orthorhombic Ti2Nb2C3N (space group Cmmm) was studied in PET-MAD-S 1.6 (machine-learned potential), where its volume equals 11 Å³/atom.
Experimentally, BaAl2Te4 (P4/nbm) has a volume of 34.77 Å³/atom (diffraction). tetragonal BaAl2Te4 (space group P4/nbm) was studied in r²SCAN, where its volume equals 36 Å³/atom.
Within r²SCAN, rhombohedral Mg2RuGa3 (space group R-3m) (-3% biaxial strain in the (0001) plane) is found to have a volume of 16 Å³/atom.
Within optB88-vdW, tetragonal Sc3AgGa2 (space group P4/mmm) is found to have a volume of 19 Å³/atom.
When BaZnOS (Cmcm) is measured, the volume is 19.47 Å³/atom (240 K, diffraction). Within PBEsol+U+D4, hexagonal barium zinc oxysulfide (space group P63mc) is found to have a volume of 21 Å³/atom.
Within SCAN, RuN2 (space group Pnnm) is found to have a volume of 9 Å³/atom.
Within r²SCAN, rhombohedral CaHgO2 (space group R-3m) (+3% uniaxial strain along [11-20]) is found to have a volume of 18 Å³/atom.
Within r²SCAN+rVV10, trigonal Cr2MoVN4 (space group P3m1) (+0.8% biaxial strain in the (0001) plane) is found to have a volume of 9 Å³/atom.